First-principles data

Task: estimate the G0W0 with spin-orbit coupling result for trigonal Pb5Bi2Se8 in P-3m1, #164.
Answer: calculated electronic band gap 0.46 eV

Task: estimate the r²SCAN result for orthorhombic Pd3As in Pnma, #62.
Answer: calculated electronic band gap 0.00 eV

Task: estimate the G0W0 with spin-orbit coupling result for tetragonal ordered Mg0.75Zn0.25Te in I-42m, #121.
Answer: calculated electronic band gap 3.41 eV

Task: estimate the evGW0 result for monoclinic SrTi5O11 in P21/c, #14.
Answer: calculated electronic band gap 4.86 eV

Task: estimate the DD-r²SCANH with spin-orbit coupling result for Y12Bi3SbO28 in C2/m.
Answer: calculated electronic band gap 4.19 eV

Q: What does DD-RSH-CAM with spin-orbit coupling give for zinc-blende CdSe in F-43m?
A: The calculated electronic band gap is 1.88 eV.
Measurements on CdSe (F-43m) find a band gap of 1.7 eV (sphalerite, 300 K, direct).

Q: What does r²SCANh give for tetragonal SrBe8Cd7Sn16P32 in P-4, #81?
A: The calculated electronic band gap is 1.66 eV.

Q: What does HSE give for cubic MgCr2Se4 in Fd-3m, #227?
A: The calculated electronic band gap is 1.56 eV.

Q: What does r²SCAN give for Sm3SbO7 in Cmcm (remark: 4f levels left out)?
A: The calculated electronic band gap is 3.57 eV.

Task: estimate the an optimally tuned hybrid with spin-orbit coupling result for tetragonal strontium yttrium tantalate in I4/m, #87.
Answer: calculated electronic band gap 6.19 eV
Measurements on Sr2YTaO6 (P21/c) find a band gap of 4.7 eV (powder, diffuse reflectance).

Task: estimate the HSE result for monoclinic LiTl7S8O24F8 in Cm, #8.
Answer: calculated electronic band gap 6.06 eV

Task: estimate the HSE result for tetragonal AgAlSnSe4 in I-4, #82.
Answer: calculated electronic band gap 2.09 eV
As measured, AgAlSnSe4 (tetragonal) has a band gap of 1.85 eV.

Task: estimate the HSE06+D3 result for trigonal Bi4As2Te3 in P-3m1, #164.
Answer: calculated electronic band gap 0.20 eV

Q: What does G0W0 with spin-orbit coupling give for monoclinic RbAg3Te2 in C2/m, #12?
A: The calculated electronic band gap is 1.03 eV.

Q: What does r²SCAN give for Sm2Co5Ga2 in R-3m (no spin) (remark: 4f levels left out)?
A: The calculated electronic band gap is 0.00 eV.

Task: estimate the HSE result for monoclinic Sr23CoNb4O32 in Cm, #8.
Answer: calculated electronic band gap 1.19 eV

Task: estimate the r²SCAN+U result for monoclinic Fe5O7 in Cm, #8.
Answer: calculated electronic band gap 0.45 eV

Task: estimate the HSE result for orthorhombic Sr3GaP3 in Cmce, #64.
Answer: calculated electronic band gap 1.38 eV

Q: What does r²SCANh give for MgZn7Ti8N16 in P1?
A: The calculated electronic band gap is 3.43 eV.

Q: What does r²SCAN give for SrMg6In2 in P4/mmm?
A: The calculated electronic band gap is 0.00 eV.

Q: What does r²SCAN give for tetragonal CaCu2O2 in I41/amd, #141?
A: The calculated electronic band gap is 1.70 eV.

Task: estimate the r²SCAN result for orthorhombic Y15AuSi16 in Cmm2, #35.
Answer: calculated electronic band gap 0.00 eV

Task: estimate the r²SCAN result for cubic VNi6Ge in Fm-3m, #225 (ISPIN = 1).
Answer: calculated electronic band gap 0.00 eV

Q: What does r²SCAN give for orthorhombic FePd2Se2 in Ibam, #72?
A: The calculated electronic band gap is 0.00 eV.

Q: What does HSE give for monoclinic Zn2TeI3 in P21/c, #14?
A: The calculated electronic band gap is 2.82 eV.

Task: estimate the HSE result for rhombohedral Zr8O2N3 in R-3m, #166.
Answer: calculated electronic band gap 0.00 eV

Q: What does HSE give for Nd3FeO6 in Cmc21 (remark: 4f levels left out)?
A: The calculated electronic band gap is 4.28 eV.

Task: estimate the HSE result for triclinic AlI3Cl6 in P-1, #2.
Answer: calculated electronic band gap 2.49 eV

Q: What does r²SCAN give for Ta4NiAl in P4/mcc?
A: The calculated electronic band gap is 0.00 eV.

Q: What does r²SCAN give for WSi35C36 in P3m1?
A: The calculated electronic band gap is 1.07 eV.

Q: What does HSE give for Al2BiP in P-4m2?
A: The calculated electronic band gap is 0.62 eV.

Task: estimate the r²SCAN result for tetragonal Co4Ir in I4/m, #87.
Answer: calculated electronic band gap 0.00 eV